We ran PBE on W2TiVO8 (space group Immm) (under biaxial strain of -2.4% in the (001) plane) (remark: not the ground state) and found that its lattice constant a is 5.622 Å, its lattice constant b is 6.487 Å, its lattice constant c is 6.913 Å, its density is 7.831 g/cm³, its mean distance to the nearest neighbour is 1.945 Å and its shortest distance from V to its first shell of neighbours is 1.933 Å.
When InAuCu (space group Imma) is calculated with PET-MAD-S 1.6 (machine-learned potential), the shear modulus (Hill average) is 20.96 GPa, the Young's modulus (Hill average) is 58.23 GPa, the Poisson's ratio (Hill average) is 0.389, the longitudinal speed of sound in a polycrystal is 3.116 km/s, the transverse speed of sound in a polycrystal is 1.327 km/s and the elastic Debye temperature is 172.1 K.
When CuAu-ordered Ga2SbAs (space group P-4m2) (+1.6% biaxial strain in the (110) plane, other dimensions held) is calculated with LDA, the energy relative to the unstrained cell is 5.483 meV/atom and the mean in-plane stress, positive in tension is 2.117 GPa.
When Li4TiO4 (space group Cmcm) (+1% uniaxial strain along [001], other dimensions held) is calculated with PBE, the mean distance to the nearest neighbour is 1.899 Å, the shortest distance from Ti to its first shell of neighbours is 1.838 Å and the longest distance from Ti to its first shell of neighbours is 1.844 Å.
We ran PBEsol on PbZnSSe (space group R3m) and found that its electron effective mass is 0.46 m_e.
We ran r2SCAN on Ba3CoNbO7 (space group Aea2) and found that its calculated gap between filled and empty bands at the mesh's k-points, which can be wider than the band gap (0 if under 0.1 eV) is 0.46 eV.
When C14 HfFe2 (external pressure of 15 GPa) is calculated with LDA (VWN), the density of states within about 0.4 eV of the Fermi level is 1.302 states/eV per atom, the spin polarisation near the Fermi level is -11.29 % and the largest spin moment on one atom is 0.907 μB.
As measured, unstrained Li2TiF6 (P42/mnm) has a volume of 10.64 Å³/atom (diffraction). We ran PET-MAD-S 1.6 (machine-learned potential) on trirutile lithium hexafluorotitanate (under biaxial strain of -3% in the (001) plane) and found that its volume is 10.1 Å³/atom.
When KFeSe2 (space group C2/c) (under biaxial strain of -0.75% in the (001) plane) is calculated with PBEsol, the longest distance from Se to its first shell of neighbours is 2.315 Å and the strain normal to the (001) plane is 0.226 %.
Experiment gives unstrained PbZrO3 (Pbam) a static permittivity of 80 (polycrystal, 98% dense, 300 K, infrared reflectivity fit and submillimetre transmission). We ran PBEsol on PbZrO3 (lead zirconate) (space group P4mm) (constrained to the PbTiO3 lattice) and found that its static dielectric constant is 106.5.
Experiment gives CdO (rocksalt, Fm-3m) a highest zone-centre phonon of 262 cm⁻¹ (infrared measurements). When CdO (space group F-43m) is calculated with WC (remark: without LO-TO splitting), the highest zone-center phonon is 334 cm-1.
We ran LDA+U on cubic rubidium hexafluoromanganate(IV) and found that its magnetic moment is 0.33 μB/atom.
We ran GFN1-xTB (tight binding) on hcp Ir (space group P63/mmc) (-2% biaxial strain in the (0001) plane) and found that its energy relative to the unstrained cell is 11.90 meV/atom and its mean in-plane stress, positive in tension is -6.281 GPa.
We ran HSEsol on gamma-lithium aluminate (under biaxial strain of +1% in the (001) plane) and found that its calculated band gap is 6.29 eV.
We ran GFN1-xTB (tight binding) on ordered Sn0.25Si0.75 (space group P-4m2) (remark: without LO-TO splitting) and found that its highest zone-center phonon is 455 cm-1.
When TiSi2O6 (space group C2) (under biaxial strain of +1.6% in the (001) plane) is calculated with rigid-ion Morse (force field), the energy relative to the unstrained cell is 1.527 meV/atom and the mean in-plane stress, positive in tension is 1.038 GPa.
We ran B3LYP on ZrSi5N8 (space group I-4) (constrained to the GeSi5N8 lattice) and found that its calculated band gap is 5.38 eV.
When RuWO5 (space group Amm2) (applied [010]–[001] shear of +3.38%) is calculated with AM05, the density of states within about 0.2 eV of the Fermi level is 0.246 states/eV per atom.
We ran PBE on La2FeAlO6 (space group P4/mmm) (remark: doubtful) and found that its magnetic moment is 0.23 μB/atom.
As measured, Ge (Fd-3m) has a shear modulus of 56.4 GPa (isotropic-solid value) and a Young's modulus of 128 GPa. When β-tin germanium (space group I4_1/amd) is calculated with SevenNet-l3i5 (machine-learned potential), the shear modulus (Hill average) is 13.32 GPa, the Young's modulus (Hill average) is 37.27 GPa and the energy relative to the diamond structure is 234.1 meV/atom.
When ordered Ge1.5Si1.5N4 (space group R3) is calculated with RPBE (remark: doubtful: it includes the strain energy of another functional's geometry), the formation energy is -0.22 eV/atom.
As measured, CdS (P63mc) has a volume of 25.12 Å³/atom (diffraction). We ran LDA on greenockite (cadmium sulfide) and found that its volume is 24.0 Å³/atom.
Measurements on GeO2 (rutile, P42/mnm) find a band gap of 4.68 eV. When cristobalite-type germanium dioxide (space group P4_12_12) is calculated with PBE0@PBE, the calculated band gap is 6.08 eV.
We ran HSEsol on ScAlN2 (space group I41/amd) and found that its calculated band gap is 2.06 eV.
When TiSiC2 (space group R3m) is calculated with PET-OMAD-S (machine-learned potential), the bulk modulus is 180 GPa.
We ran PBEsol on La2TiO5 (space group Pnma) (under biaxial strain of -2% in the (001) plane) and found that its hole mass (harmonic mean over directions) is 2.278 m_e, its energy relative to the unstrained cell is 6.433 meV/atom and its mean in-plane stress, positive in tension is -3.332 GPa.
When Cd2Ti2P3Cl3 (space group C2/m) (external pressure of 3 GPa) is calculated with PBEsol0, the calculated smallest direct gap is 1.884 eV.
When Y2O3 (Ia-3) is measured, a = 10.603 Å (cubic) and the density is 5061 kg/m³, or 5.061 g/cm³ (single crystal, 300 K). When cubic Y2O3 (space group Ia-3) is calculated with PBE, the lattice constant a is 10.66 Å, the density is 4.955 g/cm³, the mean distance to the nearest neighbour is 2.263 Å, the shortest distance from O to its first shell of neighbours is 2.260 Å and the longest distance from O to its first shell of neighbours is 2.345 Å.
When MnFeGa4O8 (space group F-43m) (under uniaxial strain of -3.6% in the [110] direction) is calculated with r2SCAN (remark: not the ground state; doubtful), the density of states within about 0.4 eV of the Fermi level is 0.061 states/eV per atom and the spin polarisation near the Fermi level is -82.48 %.
When WMo (space group Cmme) is calculated with PBEsol, the lowest optical phonon at the zone centre (negative if imaginary) is 104.5 cm⁻¹.
When Sr2HfPbO6 (space group C2/m) is calculated with LDA, the volume is 13.8 Å³/atom.
When CoNiSn2 (space group Pmm2) is calculated with LDA (remark: doubtful: it includes the strain energy of another functional's geometry), the formation energy is 0.13 eV/atom.